First-principles data

We ran PBE+D3 on berthierite (FeSb2S4) (space group Pnma) and found that its net moment is 0.00 μB per atom.
We ran SCAN on portlandite hydrated lime and found that its bulk modulus is 46 GPa. Experiment gives it a bulk modulus of 33 GPa.
We ran PBE0 on sodium tetrahydroborate (space group P4$_2$/nmc) and found that its lattice constant a is 4.333 Å and its lattice constant c is 5.836 Å. Experiment gives it a = 4.332 Å (low-temperature tetragonal, below 190 K, X-ray diffraction).
When NaSmP$_2$S$_6$ (space group P2$_1$/c) is calculated with rVV10, the lattice constant a is 11.641 Å, the lattice constant b is 7.342 Å, the lattice constant c is 11.137 Å and the cell angle β is 111.10 degrees.
We ran revPBE on antifluorite diberyllium carbide and found that its lattice constant a is 4.353 Å. When it is measured, a = 4.34 Å (CaF2 type).
We ran vdW-DF3-opt2 on cubic BaSnO3 (space group Pm-3m) and found that its isotropic shear modulus is 96.3 GPa, its isotropic Young's modulus is 237 GPa, its isotropic Poisson's ratio is 0.230, its elastic constant C11 is 276 GPa, its elastic constant C12 is 81.4 GPa and its elastic constant C13 is 81.4 GPa. As measured, it has a shear modulus of 99.9 GPa (cubic, ceramic), a Young's modulus of 244 GPa (powder, ultrasonic pulse-echo) and a Poisson's ratio of 0.22 (ceramic, 298 K, 95% dense, derived from measured E and G).
When gadolinium ferrite (space group Pnma) is calculated with BLYP, the electronic permittivity is 11.7.
When La4InSbS9 (space group P41212) is calculated with r2SCAN+D3, the lattice constant a is 10.278 Å and the lattice constant c is 28.283 Å. Experimentally, it has a = 10.273, c = 28.312 Å (293 K, diffraction).
We ran PBEsol on hcp rhenium and found that its elastic constant C33 is 717 GPa, its elastic constant C44 is 173 GPa and its elastic constant C66 is 183 GPa. As measured, Re (P63/mmc) has a C33 of 683 GPa (single crystal), a C44 of 168.5 GPa (hexagonal, single crystal, 293 K, ultrasonic) and a C66 of 171.4 GPa (hexagonal, single crystal, 298 K).
We ran HSEsol on half-Heusler ZrCoSb (space group F-43m) and found that its calculated least direct gap is 2.56 eV.
When cubic Y2O3 (space group Ia-3) is calculated with LAK, the lattice constant a is 10.699 Å. As measured, it has a = 10.62 Å (D5_3 (bixbyite type), diffraction).
When Ta2NiS5 (space group Cmcm) is calculated with HSEsol, the energy of formation is -1.08 eV per atom.
When scheelite-type lead(II) tungstate (space group I4$_1$/a) is calculated with BEEF-vdW, the bulk modulus is 61 GPa. Experimentally, it has a bulk modulus of 64 GPa (scheelite type, high-pressure unit-cell compression).
We ran vdW-DF3-opt2 on spinel ZnCr$_2$Se$_4$ and found that its lattice constant a is 10.503 Å. When it is measured, a = 10.498 Å (cubic spinel, 300 K, X-ray diffraction).
We ran AM05 on CuAu-I-type platinum manganese and found that its lattice constant a is 2.747 Å and its lattice constant c is 3.679 Å. In the lab, it shows a = 2.726, c = 3.712 Å (diffraction).
We ran optB86b-vdW on PdSe (space group P42/mbc) and found that its energy of formation is -0.30 eV per atom.